Calculated properties

orthorhombic Ba2LaCu3O7, under biaxial strain of +0.8% in the (001) plane by DFT (PBEsol) => mean atomic volume 13.6 Å³ per atom
ordered Sn2.5Si1.5C in No. 8 by DFT (PBE) => mean atomic volume 21.2 Å³ per atom
Sn3SiGe2 in Imm2, -1% biaxial strain in the (001) plane by DFT (PBEsol) => mean atomic volume 27.6 Å³ per atom
ZrSSe in No. 156 by DFT-LDA => mean atomic volume 22.2 Å³ per atom
Hf3ZrCN3 in No. 160, [0001] axis strained uniaxially by +0.5% by DFT (PBE) => mean atomic volume 12.1 Å³ per atom
Nb3TaO8 in Cmmm by DFT (PBEsol) => mean atomic volume 11.7 Å³ per atom
NbAs in No. 109, under biaxial strain of -1.5% in the (100) plane by DFT (PBEsol) => mean atomic volume 16.9 Å³ per atom [measured: unstrained NbAs (I41md): volume = 17.39 Å³/atom (diffraction)]
Ca2In2O5 in No. 139 by r2SCAN meta-GGA => mean atomic volume 15.1 Å³ per atom
ordered Sc0.75Al0.25N in No. 47 by MACE-MPA-0 (machine-learned potential) => mean atomic volume 10.8 Å³ per atom
GaBP2 in P3m1 by DFT (PBEsol) => mean atomic volume 15.6 Å³ per atom
rock-salt PbSe in No. 225 by RPBE => mean atomic volume 31.1 Å³ per atom [measured: volume = 28.71 Å³/atom (diffraction)]
ordered GaP0.8As0.2 in No. 160, [1-100] axis strained uniaxially by +1.6% by DFT (PBEsol) => mean atomic volume 20.8 Å³ per atom
ordered Si0.5Sn0.5 in No. 166 by DFT-LDA => mean atomic volume 26.2 Å³ per atom
Nb3Co3Cu2Al4 in No. 21 by MACE-MPA-0 (machine-learned potential) => mean atomic volume 14.4 Å³ per atom
H4NF in P63mc, +1% biaxial strain in the (0001) plane by r2SCAN meta-GGA => mean atomic volume 10.2 Å³ per atom [measured: unstrained H4NF (P63mc): volume = 10.17 Å³/atom (diffraction)]
Pb3ZrSn2O9 in No. 25, under biaxial strain of -0.5% in the (001) plane by DFT (PBEsol) => mean atomic volume 13.9 Å³ per atom